Computed values

Compound	Symmetry	Case	lab value	Method	Calculated band gap [eV]
In5AsSb4	R-3m	(11-20) surface, 8.4 Å film	-	HSE06	0.00
B-Ta2O5	C2/c	-	Ta2O5 (phase not stated): band gap 4.0 eV	HSE06	4.67
hexagonal Al$_{2}$CIn	#194	-	-	PBEsol	0.00
BiSbSe2Te	P21/m	-	BiSbSe2Te (alloy, R-3m): band gap 0.16 eV (300 K, onset of infrared transmittance)	HSE06+D3	1.02
(010) orthorhombic H$_{4}$MgSr surface	#36	thickness t = 13.3 Å	-	r2SCAN	3.31
(10$\bar{1}$0) hexagonal AgScSn surface	#186	thickness t = 15.8 Å	-	TASK	0.00
monoclinic B$_{2}$MoNi	#11	-	-	r2SCAN	0.00
Zn2InAsN4	Pmn21	-	-	r2SCANh	2.06
(010) monoclinic Al$_{2}$Au$_{5}$Zn$_{2}$ surface	#12	thickness t = 8.7 Å	-	HSE06	0.00
Sr5CaZn6	Cmmm	(010) surface, 8.0 Å film	-	HISS	0.00
(001) monoclinic ordered GaAs$_{0.5}$Sb$_{0.5}$ surface	#4	thickness t = 10.9 Å	bulk GaAs0.5Sb0.5 (alloy, F-43m): band gap 0.81 eV	HISS+SOC	0.00
Ti6Ru5Ir	Immm	(001) surface, 12.9 Å film	-	optB88-vdW	0.00
SiCO4	P1	-	-	HSE06	8.41
monoclinic C$_{4}$Hf$_{2}$NbV	#12	-	-	HSE06	0.00
WSi2C3	-	(010) film, about 14 Å thick (on the ordered crystal's own axes)	-	HSE06	0.00
rhombohedral lanthanum scandate (LaScO$_{3}$)	#148	-	LaScO3 (Pnma): band gap 6.0 eV (onset of optical conductivity)	LDA	3.91
CuHfSi$_{2}$	-	(100) slab, approximately 7 Å thick, with Ag on the outermost Cu sites	-	PBEsol	0.00
orthorhombic Ba$_{3}$O$_{5}$Ru	#71	-	-	PBEsol	0.00
IrCu3	R-3m	-	-	PBEsol	0.00
(11$\bar{2}$0) rhombohedral SeSiY$_{2}$ surface	#166	thickness t = 10.1 Å	-	HSE06	0.00
(110) tetragonal In$_{4}$ScY$_{3}$ surface	#123	thickness t = 7.7 Å	-	HSE12s	0.00
tetragonal cadmium oxide (CdO)	#140	(101) slab, thickness t = 8.0 Å	bulk CdO (Fm-3m): optical gap 2.1 eV (mostly optical gaps, may exceed electronic gap)	LDA	0.50
(001) orthorhombic N$_{3}$NbZr$_{3}$ surface	#63	thickness t = 11.5 Å	-	r2SCAN+SOC	0.00
(101) tetragonal Al$_{4}$Mn$_{5}$Ta surface	#123	thickness t = 11.7 Å	-	HSE06	0.00